Simulation summary

compound & symmetry & case & theory & volume per atom [Å³/atom] & lab value \\
\hline
lithium barium phosphide (Li$_{2}$BaP$_{2}$) & I4/mmm & - & revTPSS & 19.8 & - \\
potassium hexafluoroarsenate & R$\bar{3}$ & +1.5% uniaxial strain along [0001] & LDA & 12.4 & unstrained KAsF6 (R-3): volume 14.17 Å³/atom (291 K, diffraction) \\
xenon difluoride & I4/mmm & - & PET-OMAD-S+D3(BJ) (machine-learned potential) & 20.7 & - \\
tantalum titanium silicide (TaTiSi$_{2}$) & Amm2 & - & PBEsol & 14.7 & - \\